Q: What does EAM (force field) give for Ta6AuAg (Pm-3, No. 200)?
A: The B0 is 175 GPa.

Task: estimate the GGA-PBE result for ordered Ge2.5Si0.5N4 (Pm, No. 6) (+2.25% uniaxial deformation along [010], cell otherwise fixed).
Answer: σ_uniaxial (tensile > 0) 8.556 GPa

Q: What does PET-OMAD-S (machine-learned potential) give for SnGe2Se3 (Cm, No. 8) (+3% shear deformation between [001] and [010])?
A: The strain-induced change in total energy is 0.590 meV atom⁻¹ and the shear component of the stress tensor is 0.282 GPa.

Q: What does EAM (force field) give for Fe3Co2Ni (Cmmm) (remark: doubtful: it relaxed to a cell whose proportions differ from the given one's by over 8%)?
A: The GH is 59.16 GPa and the E_Hill is 158.8 GPa.

Q: What does GGA-PBE give for Hf2Ni3Si4 (Cmce, No. 64) ((001) biaxial strain, ε = +3%)?
A: The maximum distance from Si to its first-shell neighbors is 2.869 angstrom and the relative change in the (001) interplanar spacing is -2.017 %.

Q: What does PET-MAD-S 1.6+D3(BJ) (machine-learned potential) give for TaNbP2 (P1)?
A: The transverse acoustic velocity vT in polycrystalline form is 3.389 km s⁻¹ and the Debye temperature (elastic) is 448.6 K.

Task: estimate the GGA-PBE result for SrAl2TiO6 (Imm2, No. 44) ((010) biaxial strain, ε = -2%).
Answer: cell parameter a 5.326 angstrom, b-axis length 7.660 angstrom, unit-cell edge length c 5.046 angstrom, density ρ 4.604 g/cm^3, mean nearest-neighbour (NN) spacing 1.908 angstrom and min. Sr–1NN distance 2.258 angstrom

Q: What does CHGNet 0.3.0 (machine-learned potential) give for TlAlH4 (I4/mcm, No. 140) ((001) biaxial strain, ε = +4.5%)?
A: The strain-induced change in total energy is 5.553 meV atom⁻¹ and the average in-plane stress (σxx + σyy)/2 (tensile > 0) is 1.663 GPa.

Task: estimate the GGA-PBEsol result for rocksalt ZrN (Fm-3m, No. 225) ((001) biaxial strain, ε = -1.5%).
Answer: mean density of states in a window of roughly ±0.2 eV centred on EF 0.320 states/eV per atom, Fermi-surface average of vF 10.39 10⁵ m/s, strain-induced change in total energy 11.74 meV atom⁻¹ and average in-plane stress (σxx + σyy)/2 (tensile > 0) -10.75 GPa

Task: estimate the GGA-PBE result for stannite-type Cu2ZnGeSe4.
Answer: atomic volume 23.0 A^3/atom
In the lab, it shows a volume of 21.73 Å³/atom (diffraction).

Task: estimate the r²SCAN result for RbSr2AsBr2 (P-6m2, No. 187).
Answer: B0 25 GPa

Q: What does HSE06@PBE give for ordered Na0.75Li0.25S (P-6m2, No. 187) (-3% uniaxial deformation along [0001], cell otherwise fixed)?
A: The calculated minimum direct band gap is 2.357 eV.

Q: What does r²SCAN+rVV10 give for SrAl2B2O7 (R32, No. 155)?
A: The calculated minimum direct band gap is 5.159 eV.

Q: What does GGA-PBE give for a two-dimensional structure of ordered Sn0.5Ge0.5Se (uniaxial strain of +3.2% in the sheet plane, transverse to the shortest primitive vector, no Poisson relaxation) (remark: doubtful)?
A: The E_vac − E_CBM is 3.34 eV.

Q: What does GGA-PBEsol give for Pd3Au3Sn2 (Pmm2, No. 25) ((001) biaxial strain, ε = -0.8%)?
A: The mean density of states in a window of roughly ±0.2 eV centred on EF is 0.412 states/eV per atom, the strain-induced change in total energy is 0.850 meV atom⁻¹ and the average in-plane stress (σxx + σyy)/2 (tensile > 0) is -0.767 GPa.

Q: What does rev-vdW-DF2 give for MgCu3S4 (P4mm, No. 99)?
A: The density ρ is 3.924 g/cm^3, the mean nearest-neighbour (NN) spacing is 2.349 angstrom, the cell parameter a is 6.353 angstrom, the unit-cell edge length c is 3.598 angstrom and the average Mg-site bond length (8 nearest neighbors) is 2.837 angstrom.

Task: estimate the PET-OMat-S (machine-learned potential) result for simple cubic Sn.
Answer: atomic volume 29.4 A^3/atom
As measured, Sn (I41/amd) has a volume of 27.05 Å³/atom (diffraction).

Q: What does GGA-PBE give for ordered InGa0.5Al0.5O3 (Cm, No. 8) (+1.2% uniaxial strain parallel to [100])?
A: The cell parameter a is 12.47 angstrom, the b-axis length is 3.158 angstrom, the unit-cell edge length c is 6.420 angstrom, the density ρ is 5.782 g/cm^3, the mean nearest-neighbour (NN) spacing is 1.959 angstrom and the min. In–1NN distance is 2.024 angstrom.

Q: What does GFN1-xTB (tight binding) give for InGaN2 (P3m1) (at 9 GPa)?
A: The atomic volume is 13.7 A^3/atom.

Task: estimate the HSE06+D3(BJ)-ATM result for ordered In0.375Ga0.5Al0.125N (Pm, No. 6).
Answer: calculated electronic band gap 1.70 eV

Q: What does optB88-vdW give for ordered Ta0.5Nb0.5W (C2/m, No. 12) (ordered C2/m structure with 67% unlike-atom pairs)?
A: The mean density of states in a window of roughly ±0.4 eV centred on EF is 0.701 states/eV per atom and the relative energy vs. the C2/m ordering with 44% heteroatomic pairs is 0.878 meV atom⁻¹.

Q: What does r²SCAN0 give for β-MoSi2?
A: The calculated minimum direct band gap is 1.960 eV.

Task: estimate the MACE-MPA-0 (machine-learned potential) result for ordered InP0.25As0.5Sb0.25 (Pm, No. 6) (remark: without LO-TO splitting).
Answer: top zone-centre optical mode 292 cm-1

Task: estimate the SevenNet-0 (machine-learned potential) result for fergusonite YNbO4.
Answer: atomic volume 12.8 A^3/atom
Experiment gives it a volume of 12.22 Å³/atom (diffraction).